Ir$_2$Sc$_4$Si [R$\bar{3}$m, no. 166]
functional: r2SCAN
formation energy: -0.88 eV/atom

Pd$_8$BaP$_2$(001) [C2/m, no. 12], 7.5 Å thick film
functional: HSE06
density of states within about 0.2 eV of the Fermi level: 0.332 states/eV per atom

Sr2AuCu [P21/m], (010) surface, 8.9 Å film
functional: HSEsol+SOC
remark: doubtful: it includes the strain energy of another functional's geometry
surface energy: 0.65 J/m2

Pb$_4$Cs$_4$I$_3$Cl$_9$ [Pm, no. 6]
functional: r2SCAN
mean distance from I to its nearest neighbour: 3.228 Å
mean distance from Cl to its nearest neighbour: 2.860 Å

W$_3$TaS$_3$Se$_5$ [P1, no. 1], vanadium dopant on a tungsten site (next to 1 S and 5 Se), substituted fraction x = 1/6
functional: MS-B86bl
density of states within about 0.4 eV of the Fermi level: 0.416 states/eV per atom

AuCa$_6$Sb$_2$, film with its surfaces parallel to the (10$\bar{1}$0) planes, film thickness ~14 Å, plane indexed on the ordered lattice
functional: r2SCAN
work function: 2.70 eV

Fr$_3$OI(10$\bar{1}$0) [P6$_3$/mmc, no. 194], 21.1 Å thick film
functional: PET-MAD-S 1.6 (machine-learned potential)
surface energy: 0.08 J/m2

wolframite-type NbScO$_4$
functional: r2SCAN
calculated widest gap near the Fermi level: 3.975 eV
calculated gap between filled and empty levels: 3.975 eV
experimental value: band gap 4.8 eV (monoclinic wolframite-type, powder, UV-vis diffuse reflectance)

Ca$_4$GeS$_5$, film with its surfaces parallel to the (100) planes, film thickness ~9 Å, plane indexed on the ordered lattice
functional: HSEsol
ionization potential: 4.64 eV

CdCN$_2$(11$\bar{2}$0) [R$\bar{3}$m, no. 166], 5.3 Å thick film
functional: r2SCAN
electron affinity: 2.60 eV

AlIn$_4$Ti$_5$(101) [P4/mmm, no. 123], 11.6 Å thick film
functional: r2SCAN
density of states within about 0.2 eV of the Fermi level: 0.818 states/eV per atom

BiTb$_2$O$_2$(101) [I4/mmm, no. 139], 7.4 Å thick film
functional: SevenNet-0 (machine-learned potential)
surface energy: 0.67 J/m2

W2Ga2Al7 [C2/m], (010) surface, 12.2 Å film
functional: r2SCAN
surface energy: 1.42 J/m2

VCsCl$_6$(110) [F$\bar{4}$3m, no. 216], 17.7 Å thick film
functional: BEEF-vdW
ionization potential: 7.40 eV

ZnCaO$_2$ [Pnma, no. 62], neutral calcium monovacancy, 32-atom simulation cell, with respect to the elemental phases
functional: PBEsol
remark: doubtful
formation energy: 8.11 eV

Ga$_2$Zn$_2$N$_2$SO [Pm, no. 6]
functional: SevenNet-l3i5 (machine-learned potential)
bulk modulus: 118 GPa

Hg$_2$Ge$_2$P$_3$As [C2, no. 5], silicon dopant on a phosphorus site (site 2 of 2), substituted fraction x = 1/12
functional: SevenNet-l3i5 (machine-learned potential)
substitution energy: 0.65 eV

spinel VMg$_2$O$_4$, carbon dopant on an oxygen site, substituted fraction x = 1/16
functional: PBEsol+U
density of states within about 0.4 eV of the Fermi level: 0.239 states/eV per atom
spin polarisation near the Fermi level: 93.96 %
net spin moment of the cell: 1.998 μB
largest spin moment on one atom: 0.914 μB

Y$_3$Ca(10$\bar{1}$0) [P6$_3$/mmc, no. 194], 12.6 Å thick film
functional: LDA
remark: doubtful: it includes the strain energy of another functional's geometry
surface energy: 0.95 J/m2

V$_3$Nb$_2$Ta$_2$C$_7$ [R$\bar{3}$m, no. 166]
functional: BEEF-vdW
remark: doubtful: it includes the strain energy of another functional's geometry
formation energy: -0.51 eV/atom

Bi$_2$InY(110) [P4/mmm, no. 123], 5.9 Å thick film
functional: WC
density of states within about 0.2 eV of the Fermi level: 0.590 states/eV per atom

Sc4Al3N7 [C2/m], neutral Al vacancy (site 1 of 2), 42-atom cell, from the pure elements
functional: r2SCAN
formation energy: 8.21 eV

Hg$_3$Cd$_3$Mg$_4$S$_2$Se$_8$ [Pm, no. 6]
functional: HSE06
calculated band gap: 1.38 eV

Cu$_3$LaGe$_2$ [P6$_3$/mmc, no. 194], gallium dopant on a germanium site, substituted fraction x = 1/12
functional: HSE06
density of states within about 0.4 eV of the Fermi level: 0.337 states/eV per atom

MgAg3Zn3 [P63/m]
functional: PET-MAD-S 1.6 (machine-learned potential)
lowest optical phonon at the zone centre (negative if imaginary): 64.85 cm⁻¹

MnRbO$_4$(001) [Pnma, no. 62], 7.6 Å thick film
functional: PBEsol
calculated smallest direct gap: 2.236 eV

In$_2$ZnSe$_4$, copper dopant on a zinc site in a sheet, substituted fraction x = 1/4
functional: PBEsol
remark: doubtful: the moment doesn't fit the electron count, so bands are partly filled on this k-mesh
net spin moment of the cell: 0.734 μB
largest spin moment on one atom: 0.182 μB

Pd$_6$Ba$_2$SiP [R$\bar{3}$m, no. 166]
functional: r2SCAN-L
density of states within about 0.4 eV of the Fermi level: 0.365 states/eV per atom

Mo$_3$V$_3$Sb$_2$(10$\bar{1}$0) [R32, no. 155], 8.1 Å thick film
functional: LDA
remark: doubtful: it includes the strain energy of another functional's geometry
surface energy: 2.43 J/m2

Al$_2$Fe$_8$Si(100) [C2/m, no. 12], 5.0 Å thick film
functional: HSE06
density of states within about 0.2 eV of the Fermi level: 0.225 states/eV per atom
spin polarisation near the Fermi level: -2.12 %
largest spin moment on one atom: 3.141 μB

MnTlCl$_3$(001) [Pnma, no. 62], 7.2 Å thick film
functional: HSE06
mean distance to the nearest neighbour: 2.603 Å
distance between the film's outermost nuclei: 5.956 Å
shortest distance between two atoms: 2.438 Å

Ga$_3$In$_2$P$_5$ [C2, no. 5]
functional: PBEsol
bulk modulus: 77 GPa